Calculated properties

B4 magnesia, at 4.5 gigapascals by PBEsol → static dielectric constant ε0 7 [observed: MgO (phase not stated) at ambient pressure: static permittivity = 9.6 (77 K, microwave, typical value)]
cubic tungstic oxide in Pm-3m, No. 221 by PBEsol → unit cell dimension a 3.808 Å, density 6.971 g/cc, average nearest-neighbor distance 1.904 Å, shortest W nearest-neighbor distance 1.904 Å [observed: a = 3.772 Å (powder); WO3 (α): density = 7.29 g/cm³ (theoretical (X-ray) density)]
tetragonal Cu2ZnPbS4 in I-42m, No. 121 by LDA → volume 20 Å3/atom
rock-salt CaTe in Fm-3m, +2% uniaxial strain along [001] by HSE06@PBE → calculated energy gap 2.4 eV [observed: unstrained CaTe (Fm-3m): optical gap = 4.1 eV]
α-lanthanum carbide by SevenNet-0 (machine-learned potential) → volume 17 Å3/atom [observed: volume = 16.95 Å³/atom (diffraction)]
tetragonal AgH2N in P42/ncm, No. 138 by PBE+D3(BJ) → frequency of the lowest Γ-point optical mode (negative values denote imaginary frequencies) -187.4 cm-1
Y2TiSiO7 in Cm by PBE → calculated minimum direct band gap 4.412 eV
monoclinic ordered Ta1.6Nb0.4Ge in C2/m, No. 12 by SevenNet-0 (machine-learned potential) → frequency of the lowest Γ-point optical mode (negative values denote imaginary frequencies) 37.53 cm-1
InAuO in P4/mmm by PBE → density of electronic states g(E) within roughly 0.2 eV on either side of the Fermi level 0.316 states/eV per atom, ⟨vF⟩ 5.170 10⁵ m/s
VSi in Amm2 by PBEsol (remark: doubtful: it includes the strain energy of another functional's geometry) → ΔE (vs. Cmmm phase) -30.21 meV per atom
GaAlO3 in R3c, +1% biaxial strain in the (0001) plane by LDA (remark: doubtful) → E(ε) − E(0) 2.761 meV per atom
rhombohedral ordered Hf0.6Zr0.4N in R-3m, No. 166, uniaxially strained by +1.5% along [010] by LDA → density of electronic states g(E) within roughly 0.2 eV on either side of the Fermi level 0.296 states/eV per atom, E(ε) − E(0) 3.136 meV per atom, applied uniaxial stress (σ > 0 for tension) 5.828 GPa
trigonal CdZnSeTe in P3m1, No. 156, -1% equibiaxial strain in (0001) by PBE → volume 30 Å3/atom
monoclinic InGa6AlN8 in Cm, No. 8 by HSE06@PBE → calculated energy gap 2.7 eV
HfTi3O8 in P2/m, -1% biaxial strain in the (100) plane by LDA → volume 11 Å3/atom
monoclinic ordered Mg0.125Zn0.875O in Pm, No. 6, uniaxially strained by -0.8% along [010] by r2SCAN+D3(BJ) → mh* (harmonic average over directions) 0.659 m0
VMn2Sn in Fm-3m by SevenNet-0 (machine-learned potential) → heat of formation 0.0 eV/atom
cubic ordered Mg0.5Zn0.5 in Pm-3m, No. 221, at 2.5 gigapascals by LDA (remark: without LO-TO splitting) → highest phonon wavenumber at q = 0 (without LO–TO splitting) 254 cm-1
tetragonal SrPbNb2O6 in P4/mmm, No. 123, +1% equibiaxial strain in (001) by optB88-vdW → calculated energy gap 0.0 eV
rhombohedral SnZnS2 in R3m, No. 160, +1.2% equibiaxial strain in (0001) by rev-vdW-DF2 → E(ε) − E(0) 1.994 meV per atom
tetragonal Ba2AuGaO4 in P4/mmm, No. 123 by WC → density of electronic states g(E) within roughly 0.2 eV on either side of the Fermi level 0.148 states/eV per atom
tetragonal CsRbGe2Cl6 in P4/mmm, No. 123 by MACE-MPA-0 (machine-learned potential) → volume 30 Å3/atom
bromellite (beryllia) by GW (G₀W₀@PBE) → calculated energy gap 10.4 eV [observed: band gap = 10.6 eV (wurtzite)]
ordered MoS1.5Se0.5, free-standing 2D crystal, +2% equibiaxial in-plane strain by PBE (remark: doubtful) → ionisation energy 5.9 eV
monoclinic WMo3S2Se6 in Cm, No. 8 by PBE+D3(BJ) (remark: doubtful) → electron effective mass 0.53 m0
rhombohedral NiCoO2 in R-3m, No. 166, with the lattice vectors of PtCoO2 by PBEsol (remark: doubtful) → density of electronic states g(E) within roughly 0.2 eV on either side of the Fermi level 0.779 states/eV per atom, spin polarization near the Fermi level -7.71 %
proustite silver orthothioarsenite, uniaxially strained by -3% along [0001] by SevenNet-l3i5 (machine-learned potential) (remark: doubtful: it relaxed to a cell whose proportions differ from the given one's by over 8%) → volume 23 Å3/atom [observed: unstrained Ag3AsS3 (R3c): volume = 20.85 Å³/atom (63 K, diffraction)]
tetragonal LiMnAs in P4/nmm, No. 129 by PBEsol → density of electronic states g(E) within roughly 0.2 eV on either side of the Fermi level 0.410 states/eV per atom, spin polarization near the Fermi level 11.22 %, maximum local spin moment 1.675 μB [observed: LiMnAs (tetragonal, antiferromagnetic, P4/nmm): ordered moment = 3.72 μB (for Mn, 1.6 K, neutron powder diffraction)]
ScTaCdAs in Pmmn by PET-OMAD-S (machine-learned potential) → volume 20 Å3/atom
rhombohedral Ti4HfCN4 in R3m, No. 160, -2.25% equibiaxial strain in (0001) by GFN1-xTB (tight binding) → E(ε) − E(0) 13.92 meV per atom, mean biaxial stress (tension positive) -11.19 GPa
Sb2SeTe2, sheet, -0.8% biaxial strain in its plane by WC → calculated minimum direct band gap 0.874 eV
orthorhombic ordered InP0.5As0.5 in Pmm2, No. 25, +1.5% equibiaxial strain in (001) by PBEsol → maximum first-shell bond length around phosphorus 2.575 Å, lattice strain perpendicular to the (001) planes -1.674 %